First-principles data

cubic GaAs by SCAN => aggregate shear modulus 47.1 GPa, isotropic Young's modulus 116 GPa, ν (polycrystalline) 0.233, elastic tensor component C11 117 GPa, elastic tensor component C12 50.3 GPa, elastic tensor component C13 50.3 GPa; vs expt.: shear modulus 46.6 GPa, Young's modulus 124 GPa, Poisson's ratio 0.244 (isotropic average of measured elastic constants), C11 118.8 GPa (zinc blende), C12 53.2 GPa (zincblende, single crystal, pure)
PbFeO(BO₃) (space group Pnma) by AM05 (remark: in its own antiferromagnetic order) => magnetic moment 0.00 Bohr magnetons per atom
KSb5S8 (space group Pc) by LAK (remark: it relaxed far from the starting structure) => a 8.488 Å, b 20.327 Å, lattice parameter c 12.557 Å, lattice parameter β 131.24 degrees
Na₂B₈O₁₃ (space group P2₁/c) by BLYP => formation energy from the elements -2.52 eV/atom; vs expt.: formation enthalpy -5902.8 kJ/mol (298 K)
cubic La2O3 (space group Ia-3) by r²SCAN+rVV10 => a 11.345 Å; vs expt.: a = 11.4 Å (C-type (cubic Mn2O3 type))
La4Cu6MnS10 (space group P-1) by PBEsol => theoretical bandgap 1.15 eV
α-FeP₄ (space group P2₁/c) by rVV10 => cell volume per atom 15.0 Å³ per atom; vs expt.: FeP4 (C2221): volume 14.13 Å³/atom (diffraction)
Na₂Ti₆O₁₃ (space group C2/m) by BEEF-vdW => formation energy from the elements -2.91 eV/atom; vs expt.: formation enthalpy -6320 kJ/mol (powder, 298.15 K, hydrofluoric acid solution calorimetry)